Calculated properties

Formula  Space group  Case  Method  IP [eV]  measured
KTeF5  Pbcm  (010) surface  r2SCAN+rVV10  7.9  -
GaOF(100) slab  Pnma  -  DFT-r2SCAN  8.3  -
BiSb3S6(001) slab  P2_1/m  -  r2SCAN+rVV10  6.1  -
olivine-type Mg2SnS4(100) slab  -  -  DFT-r2SCAN  6.8  -
davemaoite (CaSiO3)  Pm-3m  (211) face  DFT-r2SCAN  6.7  -
Mg2InPN4(010) slab  Pmn2_1  -  DFT-r2SCAN  4.3  -
BiAuO2(01-12) slab  R-3m  -  DFT-r2SCAN  4.6  -
Hg2CdSeS2(100) slab  Cmc2_1  -  DFT-r2SCAN  5.4  -
Tl2B2Se7(11-1) slab  C2/c  -  DFT-r2SCAN  4.9  -
anatase TiO2(101) slab  I4_1/amd  -  r2SCAN+rVV10  7.8  ionisation energy = 8.07 eV ((101) face, photoelectron spectroscopy)
KSn3As3  Pnma  (001) surface  r2SCAN+rVV10  3.4  -
Sr3MoO6(21-34) slab  R-3  -  DFT-r2SCAN  4.0  -